Calculated properties

[r2SCAN] AlSi₃C₃N in P3m1: volume = 10.4 A^3/atom
[r2SCAN] YHfSb in P4/nmm: volume = 25.0 A^3/atom
[r2SCAN] Ni₁₆CuSn₃GePTeSe in Imm2: volume = 13.2 A^3/atom
[r2SCAN] CsTh6Al7Ge2Si9 in P-6m2: volume = 22.4 A^3/atom
[r2SCAN+rVV10] SnV₂I₆ in P3̄1m: volume = 35.4 A^3/atom
[r2SCAN+D4] Sc₆AsTe₇I₇ in P321: volume = 35.7 A^3/atom
[r2SCAN] Ta₄Bi in P4/nmm: volume = 20.9 A^3/atom
[r2SCAN] LaLuSiO₅ in P2₁/c: volume = 13.4 A^3/atom
[r2SCAN] Ti3P-type Nb₃Si: volume = 17.0 A^3/atom [experiment: volume = 16.95 Å³/atom (diffraction)]
[r2SCAN] MoGaAl in Amm2: volume = 15.0 A^3/atom
[r2SCANh] TiZn₁₆Sn₈Si₇P₃₂ in P4̄: volume = 20.8 A^3/atom
[HSE06] RbLiO in P2₁/m: volume = 18.0 A^3/atom [experiment: RbLiO (Pnma): volume = 17.11 Å³/atom (diffraction)]
[r2SCAN] NiZn₃ in Cm: volume = 12.8 A^3/atom
[r2SCANh] Y₂₃Fe₈SbO₄₈ in P1: volume = 13.3 A^3/atom
[HSE06] Nd₃Cu₂Hf(PO₄)(SO₄)₃(TeO₃)₄ in P1: volume = 14.0 A^3/atom
[r2SCAN+rVV10] Sr₂LaAlO₅ in Ima2: volume = 14.2 A^3/atom
[r2SCAN] witherite (BaCO3) in Pnma: volume = 15.3 A^3/atom [experiment: volume = 15.23 Å³/atom (diffraction)]
[r2SCAN+rVV10] NaGeP in P63mc: volume = 21.3 A^3/atom
[HSE06] KLiO in Cmce: volume = 14.7 A^3/atom
[HSE06] MnZrN2 in Pnma: volume = 13.4 A^3/atom
[r2SCAN] MgAl2SiC3 in Pbca: volume = 11.0 A^3/atom
[r2SCAN] SrIr₄Sn₆ in I4̄2m: volume = 21.8 A^3/atom
[revTPSS] Ca₂NH in Pnma: volume = 15.5 A^3/atom [experiment: Ca2NH (Fd-3m): volume = 16.28 Å³/atom (293 K, diffraction)]
[r2SCAN] La6Pt4Sn3 in I4/mcm: volume = 27.9 A^3/atom
[r2SCAN+rVV10] BiSb₂Te₃ in P3̄m1: volume = 33.3 A^3/atom
[r2SCAN] Mg₆PdTe₃₅O₇₈ in P1: volume = 14.3 A^3/atom
[r2SCAN] Lu8Si4O19(O2) in P1: volume = 12.7 A^3/atom
[HSE06] MnSn₂O₅ in Cc: volume = 12.2 A^3/atom
[r2SCAN] La3ThN4 in Pm-3m: volume = 18.2 A^3/atom
[r2SCAN] La₂Co₂Si₂I in P4̄m2: volume = 23.8 A^3/atom
[r2SCAN] KZr2RhIr3PdAl2SbAs in P3m1: volume = 19.2 A^3/atom
[r2SCAN] Ba₇Ru₈O₃₂ in P4̄: volume = 17.0 A^3/atom